DFT results

compound, symmetry, lab value, functional, phonon-limited resistivity at 300 K [μΩ cm]
Li2AuAl, F-43m, -, PBEsol, 6.6
I3 In1 La3, "Pm-3m, No. 221", -, r2SCAN, 38.5
Ca1 Ge1 N1 Ni1, "P4/nmm, No. 129", -, r2SCAN, 30.2
Os1 Ta2 Tc2 Zr1, "Cmmm, No. 65", -, PBEsol, 4.7
Sc1 Te1, "P63/mmc, No. 194", -, PBEsol, 65.1
Ge3 Nb12 Sb1, "Fm-3, No. 202", -, r2SCAN, 187.0
Ca1 P2 Ru2, "I4/mmm, No. 139", -, PBEsol, 15.6
Al3 Cu1 Mg3 Si2, "P-62m, No. 189", -, r2SCAN, 19.9
Al1 Fe4 Ti2 V1, "P4/mmm, No. 123", -, PBEsol, 18.4
LiMgIn2, P4/mmm, -, r2SCAN, 6.7
B2 C1 Ca1 Pd2, "I4/mmm, No. 139", -, r2SCAN, 26.1
Ge1 Li1 Ni1 Rh1, "F-43m, No. 216", -, r2SCAN, 8.4
Be2 Cu1 Ni2 Si1, "P-3m1, No. 164", -, PBEsol, 8.8
Ga1 La1 Ni4, "P-6m2, No. 187", -, PBEsol, 26.2
tetragonal LaC2, -, -, PBEsol, 14.8
As3 Sn4, "R-3m, No. 166", "resistivity 34 μΩ cm (single crystal, in the basal plane, 300 K, four-probe)", r2SCAN, 24.1